Crystal & Symmetry & Theory & Result & experiment \\
\hline
SrSiO$_3$ & Pnma, #62 & DFT-r2SCAN & volumetric mass density 3.74 g/cm³; cohesive energy 6.20 eV/atom & SrSiO3 (monoclinic, C2/c): density = 3.65 g/cm³ \\
PrMn$_2$(AsO$_4$)$_3$ & C2/c, #15 & DFT-r2SCAN & volumetric mass density 4.40 g/cm³; energy above the convex hull of competing phases 80 meV per atom & - \\
alpha-B$_2$O$_3$ & P3$_1$21, #152 & r2SCAN+rVV10 & mean atomic volume 9 Å³ per atom & volume = 9.05 Å³/atom (diffraction) \\
SrZrN$_2$ & P4/nmm, #129 & DFT-PBE & volumetric mass density 4.99 g/cm³; energy above the convex hull of competing phases -134 meV per atom; cohesive energy 5.92 eV/atom & - \\
NbAg & P4/nmm & DFT-r2SCAN & net magnetization 0.0 μ_B/atom & - \\
YPtSi & P63/mmc & DFT-r2SCAN & mean atomic volume 20 Å³ per atom & - \\
CsPrPt$_2$ & R$\bar{3}$m, #166 & DFT-r2SCAN & mean atomic volume 32 Å³ per atom & - \\
Cs$_2$CrI$_4$ & Cmce, #64 & r2SCAN+rVV10 & mean atomic volume 44 Å³ per atom & - \\
HgPt(CN)2 & Aem2 & r2SCAN+rVV10 & net magnetization 0.0 μ_B/atom & - \\
Pb$_3$Zn$_3$WO$_6$(PO$_4$)$_2$ & P321, #150 & DD-RSH-CAM with spin-orbit coupling & theoretical minimum direct energy gap less the fundamental gap with the dielectric-dependent range-separated hybrid DD-RSH-CAM 0.07 eV & - \\
CaAg$_4$SnTe$_4$ & P$\bar{3}$m1, #164 & HSEsol & theoretical E$_g$ 0.9 eV & - \\
Ni$_2$TiO$_4$ & Cmmm, #65 & r2SCAN+U & theoretical E$_g$ 3.2 eV & - \\
Fe$_2$MoO$_4$ & P4$_1$22, #91 & DFT-HSE06 & theoretical E$_g$ 1.4 eV & - \\
LiNi12B6 & R-3m & DFT-r2SCAN & volumetric mass density 6.96 g/cm³; cohesive energy 5.23 eV/atom; density of states at the Fermi energy 0.48 per eV per atom & - \\
SrOs$_2$Ge$_2$ & I4/mmm, #139 & DFT-r2SCAN & volumetric mass density 10.67 g/cm³; energy above the convex hull of competing phases 83 meV per atom; cohesive energy 5.39 eV/atom; density of states at the Fermi energy 0.53 per eV per atom & - \\
Hf2Cu5In & R-3m & DFT-r2SCAN & net magnetization 0.0 μ_B/atom & - \\
YCu$_3$Ga$_4$O$_{12}$ & Im$\bar{3}$, #204 & DFT-r2SCAN & net magnetization 0.0 μ_B/atom & - \\
BiO(N$_3$) & P4/nmm, #129 & r2SCANh & theoretical direct band gap 3.36 eV; theoretical fundamental gap including spin–orbit effects 2.64 eV; volumetric mass density 5.56 g/cm³; energy above the convex hull of competing phases 411 meV per atom & - \\
Be2GeSiN4 & Pm & the Bethe-Salpeter equation (on r2SCAN's bands) & BSE-calculated electron–hole binding energy of the lowest-lying spin-singlet exciton 0.265 eV; energy of the first bright exciton relative to the lowest singlet exciton 0.000 meV & - \\
RuIrCu$_2$Zn$_4$ & P4/mmm, #123 & DFT-r2SCAN & mean atomic volume 13 Å³ per atom & - \\
CsSrPS4 & P21 & DFT-PBE & mean atomic volume 30 Å³ per atom & - \\
Sc$_4$Ni$_4$Si$_7$ & I4/mmm, #139 & DFT-r2SCAN & enthalpy of formation -0.7 eV/atom & - \\
TlCuSe & Pnma, #62 & DFT-r2SCAN & volumetric mass density 8.11 g/cm³; energy above the convex hull of competing phases 12 meV per atom; cohesive energy 3.15 eV/atom & - \\
Rb$_2$CaPbBr$_6$ & C2/m, #12 & r2SCAN+rVV10 & net magnetization 0.0 μ_B/atom & - \\